First-principles data

* HfNb4C2N3 in R3m, rhombohedral, -0.8% biaxial strain in the (0001) plane: DFT (PBEsol) volume 10.8 Å³/atom
* ordered AlW0.5Mo0.5 in C2/m, monoclinic, -1% biaxial strain in the (001) plane: PET-MAD-S 1.6 (machine-learned potential) strain energy 3.719 meV atom⁻¹, mean biaxial stress (tension positive) -4.031 GPa
* MnAlF5 in Cmcm, spins alternating (001) planes: DFT (PBEsol) volume 12.2 Å³/atom; vs experimental value: MnAlF5 (Cmcm): volume 12.03 Å³/atom (diffraction)
* Fe2PtPd in P4/mmm: SCAN magnetic moment 1.77 Bohr magnetons per atom
* PtCu3 in Pm-3m, cubic: r2SCAN meta-GGA volume 12.6 Å³/atom
* TaWCrAsP2 in Cm: MACE-MPA-0 (machine-learned potential) Hill shear modulus 104.3 GPa, E_VRH 263.2 GPa, Poisson's ratio ν_H in the Hill approximation 0.262, isotropic aggregate V_P 5.586 km s⁻¹, transverse acoustic velocity v_T in polycrystalline form 3.172 km s⁻¹, Θ_D (elastic) 427.8 K
* Ag2ZnSnS4 in I-4, tetragonal: vdW-DF-cx volume 22.8 Å³/atom
* Mg2SnGeO6 in R3, rhombohedral, +1.6% uniaxial strain along [1-100]: DFT (PBEsol) mean transverse strain ε_trans -0.449 %
* infinite-layer CaCuO2, +3.6% biaxial strain in the (001) plane: DFT (PBE) density of electronic states g(E) within roughly 0.2 eV on either side of the Fermi level 0.249 states/eV per atom, mean carrier speed at the Fermi energy 5.116 10⁵ m/s, strain energy 38.45 meV atom⁻¹, mean biaxial stress (tension positive) 12.98 GPa
* TiSi2O6 in C2/c: r2SCAN meta-GGA volume 11.7 Å³/atom
* Ba2ZrTiO6 in P4/mmm, tetragonal: PBE0 computed E_g^dir 4.462 eV
* wurtzite GaAs in P63mc, +0.75% uniaxial strain along [0001]: DFT (PBE) volume 24.1 Å³/atom; vs experimental value: unstrained GaAs (F-43m): volume 22.59 Å³/atom (diffraction)
* Na3BiSbCl9 in P3m1: PET-MAD-S 1.6 (machine-learned potential) volume 34.0 Å³/atom
* InGaPAs in Pmm2, orthorhombic, -0.75% biaxial strain in the (001) plane: DFT-LDA (remark: without LO-TO splitting) maximum zone-center phonon frequency (no LO-TO splitting) 333 1/cm
* ordered Ge0.25Si0.75 in P3m1, trigonal, at 0.5 GPa: SevenNet-l3i5 (machine-learned potential) lowest zone-center optical phonon frequency (negative if imaginary) 107.6 1/cm
* ordered Ge0.125Si0.875C in P3m1, trigonal: PET-OMAD-S (machine-learned potential) bulk modulus B 209 GPa